At the HSE06 level, the (001) surface of PbVO3Cl in Pnma (10.7 Å film) shows a calculated smallest direct gap of 3.223 eV. In the lab, bulk PbVO3Cl (Pnma) shows a band gap of 2.25 eV (powder, diffuse reflectance).
At the HSE06 level, the (010) surface of InAl2As3 in Pmn21 (12.4 Å film) shows a calculated smallest direct gap of 1.967 eV.
At the HISS level, the (010) surface plane of CdZnS2 in Cm, #8 (3.9 Å thick) shows a calculated smallest direct gap of 3.851 eV.
According to HSE06, the (010) surface plane of Rb2LiAs in Cmcm, #63 (8.2 Å thick) has a calculated smallest direct gap of 0.252 eV.
According to HSE12s, the (110) surface of Ag2BiSbSe4 in Imma (5.7 Å film) has a calculated smallest direct gap of 1.761 eV.
At the HSE06 level, the (010) surface plane of LaSbP2 in Cm, #8 (7.9 Å thick) (remark: doubtful: the cells may differ in a second way, such as a distortion that only some of them made, so their differences needn't come from the stated change) shows a calculated smallest direct gap of 0.443 eV.
At the HSE06 level, the (100) surface plane of melilite-type Be2Y2SiO7 (3.6 Å thick) shows a calculated smallest direct gap of 5.293 eV.
At the HISS level, MgZnO2 in P4/nmm, #129 shows a calculated smallest direct gap of 5.938 eV. Measurements on MgZnO2 (alloy, P63mc) find a band gap of 4.5 eV (film).